At the DFT (PBE) level, Ag₆InSn [Pmm2] (remark: doubtful) shows a c of 5.379 Å.
At the DFT (PBEsol) level, Sr₂ScReO₆ [Fm3̄m] shows a calculated bandgap energy of 0.0 eV.
According to r²SCAN+D4, In₂Ga₂SSe₃ [P3m1] (+1.5% strain applied along the [11̄00] axis) has an E_strain of 1.350 meV per atom and a uniaxial stress σ (positive in tension) of 1.093 GPa.
According to PBE+D3(BJ), GaAl₄As₅ [Imm2] has an enthalpy of formation of -0.4 eV atom⁻¹.
At the r2SCAN meta-GGA level, a sheet of Sn3Se4S2 (+1% uniaxial strain in its plane, at right angles to a shortest lattice vector) shows an in-plane transverse strain of -0.253 %.
At the vdW-DF-cx level, MgGePBi [R3m] shows a calculated bandgap energy of 0.0 eV.
At the PBE+D3 level, MgZnO₂ [P3m1] (-0.8% strain applied along the [0001] axis) shows a hole effective mass (harmonic mean over directions) of 1.007 m_e.
At the DFT (PBEsol) level, ilmenite-type CdSnO₃ (-0.5% isotropic strain within the (0001) plane) shows an E_strain of 0.670 meV per atom and a ⟨σ∥⟩ (tension positive) of -1.473 GPa.
At the GFN1-xTB (tight binding) level, SnSiGe₂ [R3m] (+0.8% isotropic strain within the (0001) plane) shows a cell volume per atom of 26 Å³ per atom.
At the MACE-MPA-0 (machine-learned potential) level, Hf₅ZrN₆ [P6̄m2] (-2.4% isotropic strain within the (112̄0) plane) shows an E_strain of 24.86 meV per atom and a ⟨σ∥⟩ (tension positive) of -14.71 GPa.
According to revTPSS, Ba₂FeNbO₆ [I4/mmm] (remark: doubtful: it includes the strain energy of another functional's geometry) has a total energy minus that of the P4/mmm configuration in which 33% of pairs are unlike of -19.59 meV per atom.
At the PET-MAD-S 1.6 (machine-learned potential) level, ScGaInAlO₆ [Cm] (-0.8% strain applied along the [010] axis) shows a cell volume per atom of 12 Å³ per atom.
At the DFT-LDA level, Pb₂Sn₂Se₃S [I4/mmm] (under 0.5 GPa pressure) shows a cell volume per atom of 26 Å³ per atom.
At the DFT (PBEsol) level, GeIn₂S₂Te₂ [Imm2] shows a cell volume per atom of 25 Å³ per atom.
At the rev-vdW-DF2 level, PbGeO2 [Cm] shows a ρ of 7.376 g/cm3, a mean NN distance of 2.000 Å, a lattice parameter a of 4.977 Å, a unit cell dimension b of 4.860 Å, a c of 11.62 Å and an angle β between the conventional lattice vectors a and c of 92.28 °.
According to DFT (PBE), V₂S₅ [Cmmm] (under 0.5 GPa pressure) has a cell volume per atom of 22 Å³ per atom.
According to DFT (PBEsol), a sheet of TaMoSe4 (-2.4% biaxial strain in its plane) has a mean density of states in a window of roughly ±0.2 eV centred on EF of 0.661 states/eV per atom, an E_strain of 15.02 meV per atom and an average in-plane stress (tensile positive) of -2.957 N/m.
According to DFT (PBE), YSc₂InN₄ [I4̄m2] (+1.2% isotropic strain within the (110) plane) has a lattice strain perpendicular to the (110) planes of -0.624 %.
According to RPBE, L12 Fe3Pd [Pm-3m] (at 3 GPa, started as P4/mmm) has a mean density of states in a window of roughly ±0.2 eV centred on EF of 1.070 states/eV per atom, an average Fermi velocity of 2.870 10⁵ m/s, a spin polarization P close to the Fermi level of -75.40 %, a largest on-site spin moment of 2.715 Bohr magnetons and an enthalpy difference with respect to the Pm3̄m structure of 0.00 meV per atom.
At the PET-OMAD-S (machine-learned potential) level, InAlBN3 [P3m1] (remark: without LO-TO splitting) shows a highest-frequency Γ mode without LO–TO splitting of 1103 cm-1.
At the HSE06@PBE level, Ga₃Al₃AsP₅ [P1] shows a calculated bandgap energy of 2.2 eV.
According to DFT (PBE), WTi₃Si₄ [Pm] (under 7.5 GPa pressure) has a lattice parameter a of 4.901 Å, a unit cell dimension b of 3.641 Å, a c of 6.300 Å, a ρ of 6.496 g/cm3, a mean NN distance of 2.444 Å and a minimum first-shell distance around Ti of 2.500 Å.
At the r2SCAN meta-GGA level, RhAl [R-3m] shows a mean density of states in a window of roughly ±0.2 eV centred on EF of 0.651 states/eV per atom and an average Fermi velocity of 5.665 10⁵ m/s.
According to revPBE+D3(BJ), AgAlOSe [Pmm2] has a cell volume per atom of 23 Å³ per atom.
At the DFT-LDA level, MoReSe₄ [P6̄m2] (in the unit cell of MoReS₄) shows a total density of states (TDOS) at EF of 0.524 states/eV per atom.
At the DFT (PBEsol) level, In₂GaAlO₆ [P6̄m2] (+2.25% strain applied along the [0001] axis) shows a cell volume per atom of 11 Å³ per atom.
At the DFT (PBE) level, Sr₂Fe₂O₅ [P4/mmm] (FM ordering) shows a lattice parameter a of 5.557 Å, a c of 3.725 Å, a ρ of 5.297 g/cm3 and a mean NN distance of 2.046 Å.
As measured, unstrained Fe (Im-3m) has a band gap of 0 eV (a metal, no gap). At the r2SCAN meta-GGA level, hcp Fe (+1.5% strain applied along the [112̄0] axis) (remark: doubtful) shows a calculated bandgap energy of 0.0 eV.
According to DFT (PBEsol), LiCuO₂ [C2/m] has a lattice parameter a of 5.734 Å, a unit cell dimension b of 2.706 Å, a c of 5.505 Å, a ρ of 4.573 g/cm3, a mean NN distance of 1.899 Å and an angle β between the conventional lattice vectors a and c of 119.4 °.
At the DFT (PBE) level, WRuCuAl [Pmmm] (under 5 GPa pressure) shows a cell volume per atom of 14 Å³ per atom.
According to DFT (PBE), Si₃GeSn₂ [I4̄m2] (under 2 GPa pressure) has a frequency of the lowest Γ-point optical mode (negative values denote imaginary frequencies) of 62.25 cm-1.
At the DFT-LDA level, Cd₂ZnF₆ [P3̄m1] shows a cell volume per atom of 12 Å³ per atom.